DFT results

When Ce3 O8 Zr1 (space group C2/m) (at 10 GPa) is calculated with GGA-PBEsol, the lattice constant a is 12.24 Å, the lattice constant b is 3.716 Å, the lattice constant c is 6.417 Å, the density is 7.386 g/cm³, the mean distance to the nearest neighbour is 2.224 Å and the shortest distance from Zr to its first shell of neighbours is 2.177 Å.
We ran GGA-PBEsol on N4 Nb2 Ta1 Zr1 (space group R-3m) and found that its lattice constant a is 3.126 Å, its lattice constant c is 30.59 Å, its density is 9.893 g/cm³, its mean distance to the nearest neighbour is 2.192 Å, its shortest distance from N to its first shell of neighbours is 2.167 Å and its longest distance from N to its first shell of neighbours is 2.245 Å.
We ran GGA-PBE on Ag1 Ga1 Ni8 Zr2 (space group R3m) (-2% biaxial strain in the (0001) plane) and found that its lattice constant a is 4.732 Å, its lattice constant c is 23.99 Å, its density is 8.882 g/cm³, its mean distance to the nearest neighbour is 2.503 Å, its shortest distance from Zr to its first shell of neighbours is 2.774 Å and its longest distance from Zr to its first shell of neighbours is 2.967 Å.
When Ni1 Pt1 Si2 (space group Pmc2₁) is calculated with GGA-PBE, the lattice constant a is 3.467 Å, the lattice constant b is 5.864 Å, the lattice constant c is 5.417 Å, the density is 9.345 g/cm³ and the mean distance to the nearest neighbour is 2.337 Å.
When barium indium niobate (Ba₂InNbO₆) (space group P4/mmm) (+3% biaxial strain in the (001) plane) is calculated with GGA-PBEsol, the lattice constant a is 4.245 Å, the lattice constant c is 8.227 Å, the density is 6.479 g/cm³, the mean distance to the nearest neighbour is 2.203 Å, the shortest distance from Ba to its first shell of neighbours is 2.853 Å and the longest distance from Ba to its first shell of neighbours is 3.062 Å.
We ran GGA-PBEsol on Mn3 Sn1 (space group I4/mmm) and found that its lattice constant a is 3.863 Å, its lattice constant c is 7.308 Å, its density is 8.635 g/cm³, its mean distance to the nearest neighbour is 2.659 Å, its shortest distance from Sn to its first shell of neighbours is 2.659 Å and its longest distance from Sn to its first shell of neighbours is 2.731 Å.
When Sn4GeS3Te2 (space group R3m) is calculated with GGA-PBE, the lattice constant a is 4.226 Å, the lattice constant c is 52.68 Å, the density is 5.495 g/cm³, the mean distance to the nearest neighbour is 2.897 Å, the shortest distance from S to its first shell of neighbours is 2.727 Å and the longest distance from S to its first shell of neighbours is 3.075 Å.
We ran GGA-PBEsol on Ca1 Mn1 O6 Sr1 Ti1 (space group Pmmm) and found that its lattice constant a is 3.825 Å, its lattice constant b is 5.360 Å, its lattice constant c is 5.373 Å, its density is 4.921 g/cm³, its mean distance to the nearest neighbour is 2.042 Å and its shortest distance from Ti to its first shell of neighbours is 1.913 Å.
We ran GGA-PBEsol on BaCaFeH6 (space group F-43m) and found that its lattice constant a is 7.438 Å, its density is 3.863 g/cm³ and its mean distance to the nearest neighbour is 1.835 Å.
We ran GGA-PBE on TaWMoP3 (space group Cm) (-3% biaxial strain in the (100) plane) and found that its lattice constant a is 8.730 Å, its lattice constant b is 3.169 Å, its lattice constant c is 6.338 Å, its density is 10.64 g/cm³, its mean distance to the nearest neighbour is 2.424 Å and its shortest distance from P to its first shell of neighbours is 2.403 Å.
When face-centered cubic zirconium is calculated with GGA-PBE, the lattice constant a is 4.528 Å, the density is 6.526 g/cm³ and the mean distance to the nearest neighbour is 3.202 Å. As measured, Zr (hcp, P63/mmc) has a density of 6506 kg/m³.
When Ni1 O8 P2 V1 (space group P2₁/m) is calculated with PBE+U, the lattice constant a is 4.849 Å, the lattice constant b is 5.874 Å, the lattice constant c is 9.841 Å and the β of the conventional cell is 91.40 °.
We ran GGA-PBEsol on ordered Ba₀.₅Sr₀.₅ZrO₃ (space group Amm2) (+3% biaxial strain in the (100) plane) and found that its lattice constant a is 8.167 Å, its lattice constant b is 6.054 Å, its lattice constant c is 6.071 Å, its density is 5.569 g/cm³, its mean distance to the nearest neighbour is 2.179 Å and its shortest distance from O to its first shell of neighbours is 2.040 Å.
We ran GGA-PBE on B3 Fe17 Sm2 (space group R-3m) and found that its lattice constant a is 8.772 Å and its lattice constant c is 12.49 Å.
We ran GGA-PBEsol on PbGe (space group F-43m) (+1.6% uniaxial strain along [111]) and found that its lattice constant a is 6.329 Å, its density is 7.334 g/cm³, its mean distance to the nearest neighbour is 2.737 Å, its shortest distance from Ge to its first shell of neighbours is 2.737 Å, its longest distance from Ge to its first shell of neighbours is 2.752 Å and its mean transverse strain is -0.333 %.
When IrMn (space group P4/mmm) (-2.4% biaxial strain in the (001) plane) is calculated with GGA-PBEsol, the lattice constant a is 2.600 Å, the lattice constant c is 3.643 Å, the density is 16.66 g/cm³, the mean distance to the nearest neighbour is 2.588 Å, the shortest distance from Ir to its first shell of neighbours is 2.588 Å and the longest distance from Ir to its first shell of neighbours is 2.600 Å. When unstrained IrMn (P4/mmm) is measured, a = 2.726, c = 3.643 Å (diffraction).
When TaNbCo6 (space group P4/mmm) is calculated with GGA-PBEsol, the lattice constant a is 5.082 Å, the lattice constant c is 3.595 Å, the density is 11.22 g/cm³, the mean distance to the nearest neighbour is 2.538 Å, the shortest distance from Nb to its first shell of neighbours is 2.538 Å and the longest distance from Nb to its first shell of neighbours is 2.541 Å.
We ran GGA-PBE on Pb1 S2 Sn1 (space group R-3m) and found that its lattice constant a is 4.192 Å, its lattice constant c is 20.54 Å, its density is 6.216 g/cm³ and its mean distance to the nearest neighbour is 2.948 Å. In the lab, Pb1 S2 Sn1 (teallite, Pnma) shows a density of 6.36 g/cm³.
When Nb1 S4 Sc1 (space group P2/m) (+0.75% biaxial strain in the (100) plane) is calculated with PBE+D3(BJ), the lattice constant a is 5.536 Å, the lattice constant b is 3.513 Å, the lattice constant c is 6.185 Å, the density is 3.673 g/cm³, the mean distance to the nearest neighbour is 2.462 Å and the shortest distance from Sc to its first shell of neighbours is 2.532 Å.
We ran PBE+D3(BJ) on WMoTe4 (space group Cm) and found that its lattice constant a is 13.86 Å, its lattice constant b is 3.508 Å, its lattice constant c is 6.077 Å, its density is 8.977 g/cm³, its mean distance to the nearest neighbour is 2.718 Å and its β of the conventional cell is 98.42 °.
We ran GGA-PBE on ordered Hf₁.₅Zr₀.₅TaN₃ (space group C2) (+2.4% uniaxial strain along [001]) and found that its lattice constant a is 9.299 Å, its lattice constant b is 5.337 Å, its lattice constant c is 6.461 Å, its density is 12.89 g/cm³, its mean distance to the nearest neighbour is 2.227 Å and its shortest distance from Hf to its first shell of neighbours is 2.225 Å.
When Mo1 N2 Zr1 (space group P-3m1) is calculated with GGA-PBEsol, the lattice constant a is 2.938 Å, the lattice constant c is 5.810 Å, the density is 8.229 g/cm³ and the mean distance to the nearest neighbour is 2.207 Å.
When tetragonal SRO (space group I4/mcm) (+1.5% biaxial strain in the (001) plane) is calculated with GGA-PBEsol, the lattice constant a is 5.571 Å, the lattice constant c is 7.805 Å, the density is 6.490 g/cm³, the mean distance to the nearest neighbour is 2.089 Å, the shortest distance from Sr to its first shell of neighbours is 2.544 Å and the longest distance from Sr to its first shell of neighbours is 3.021 Å. In the lab, unstrained SrRuO3 (orthorhombic, Pnma) shows a density of 6.484 g/cm³.
We ran GGA-PBEsol on tantalum pentoxide (Ta₂O₅) (space group Pmmn) and found that its lattice constant a is 3.845 Å, its lattice constant b is 13.02 Å, its lattice constant c is 3.867 Å, its density is 7.584 g/cm³, its mean distance to the nearest neighbour is 1.931 Å and its shortest distance from Ta to its first shell of neighbours is 1.903 Å. Experiment gives Ta2O5 (phase not stated) a density of 8.2 g/cm³ (printed as specific gravity).